Simulation summary

At the DFT-HSE06 level, Li3LaCSe in #8 shows a calculated maximum bandgap in the neighbourhood of the Fermi energy of 2.450 eV and a calculated electronic gap between occupied and empty levels of 2.450 eV. According to r²SCAN+D3(BJ)-ATM, ordered In0.5Ga0.25Al0.25P in #8 (under -2% of biaxial strain in the (001) plane (on the ordered crystal's own axes)) has a calculated maximum bandgap in the neighbourhood of the Fermi energy of 1.661 eV and a calculated electronic gap between occupied and empty levels of 1.661 eV. Experiment gives unstrained In0.5Ga0.25Al0.25P (alloy, F-43m) a band gap of 2.25 eV (disordered alloy, at direct-indirect crossover composition). At the r²SCAN+D3(BJ) level, Al substituting for Sn (site 2 of 2) in Zr2Sn2S7Se in P3m1 (1 in 6) shows a calculated maximum bandgap in the neighbourhood of the Fermi energy of 0.778 eV and a calculated electronic gap between occupied and empty levels of 0.000 eV. According to DFT-r2SCAN, a sheet of gallium selenide (under +2% of biaxial strain in its plane) has a calculated maximum bandgap in the neighbourhood of the Fermi energy of 2.163 eV and a calculated electronic gap between occupied and empty levels of 2.163 eV. At the DFT (LDA) level, P substituting for Se (PSe) (next to 1 Cd and 3 Zn) in ordered Cd0.5Zn0.5S0.5Se0.5 in #156 (1 in 8) shows a calculated maximum bandgap in the neighbourhood of the Fermi energy of 0.826 eV and a calculated electronic gap between occupied and empty levels of 0.000 eV. In the lab, Cd0.5Zn0.5S0.5Se0.5 (wurtzite, P63mc) shows a band gap of 2.43 eV (film, 300 K, optical transmission). According to WC, neutral antisite Sn on the Si sublattice (SnSi) (next to 3 Si and 1 Sn) in ordered Sn0.25Si0.75 in #160 (28-atom cell) has a calculated maximum bandgap in the neighbourhood of the Fermi energy of 0.261 eV and a calculated electronic gap between occupied and empty levels of 0.261 eV. At the r²SCAN+rVV10 level, In substituting for Sn (InSn) in dolomite-type SrB2SnO6 (1 in 4) shows a calculated maximum bandgap in the neighbourhood of the Fermi energy of 4.418 eV and a calculated electronic gap between occupied and empty levels of 0.000 eV. According to DFT-r2SCAN, spinel Y2ZnS4 has a calculated maximum bandgap in the neighbourhood of the Fermi energy of 1.099 eV and a calculated electronic gap between occupied and empty levels of 1.099 eV.